First-principles data

ZrSeTe (I2_12_12_1), +1% uniaxial strain parallel to [010] / GW (G₀W₀@HSE06) / theoretical E_gap 2.29 eV
CrTi3C2N2 (P3m1), fixed CrMo3C2N2 cell / WC / density of states N(E) averaged over approximately EF ± 0.2 eV 0.461 states/eV per atom
Sn3Zn3Se5Te (P4mm) / BLYP / density of states N(E) averaged over approximately EF ± 0.4 eV 0.197 states/eV per atom
V2MoO8 (Cmm2), +1.5% [100] uniaxial strain, lateral dimensions fixed / r²SCAN / hole effective mass mh* harmonically averaged over directions 1.973 m_e / strain energy per atom 2.523 meV atom⁻¹ / uniaxial normal stress (compression negative) 4.456 GPa
CdSc2O4 (Fd-3m), at a pressure of 4 GPa / r²SCAN / Poisson's ratio (Hill) 0.352 / polycrystalline longitudinal sound velocity 7.098 km/s / isotropic aggregate VS 3.388 km/s / Debye temperature derived from elastic moduli 484.7 K
alpha-cristobalite silicon dioxide / optB86b-vdW / mean atomic volume 13.5 Å3/atom [observed: volume 14.27 Å³/atom (diffraction)]
zirconium orthogermanate (I-4m2) / PBEsol / shear modulus (VRH average) 55.10 GPa / modulus of elasticity (Hill average) 150.0 GPa / elastic constant C11 307.0 GPa / elastic constant C12 100.5 GPa / elastic constant C13 136.8 GPa
W2VS5Te (P3m1) / PBEsol+DMFT / highest long-lived on-site d-electron moment in the paramagnetic (PM) phase 0.520 μ_B / largest instantaneous d-electron local moment 1.828 μ_B / quasiparticle mass enhancement 1/Z 1.492
La3Ag3Si2Ge (P-62m) / PET-OMat-S (machine-learned potential) (remark: without LO-TO splitting) / maximum zone-center phonon frequency (no LO-TO splitting) 235 cm-1
NaAlSiTe4 (I-4) / LDA / effective mass of electrons 2.30 m_e
Ti3Ni5Al4 (Pmm2) / MACE-MPA-0 (machine-learned potential) (remark: doubtful: it relaxed to a cell whose proportions differ from the given one's by over 8%; without LO-TO splitting) / maximum zone-center phonon frequency (no LO-TO splitting) 405 cm-1
Nb4Cu3 (P6/mmm) / r²SCAN / elastic constant C33 363.3 GPa / elastic constant C44 70.90 GPa / Poisson's ratio (Hill) 0.323 / polycrystalline longitudinal sound velocity 5.626 km/s / isotropic aggregate VS 2.878 km/s / Debye temperature derived from elastic moduli 387.6 K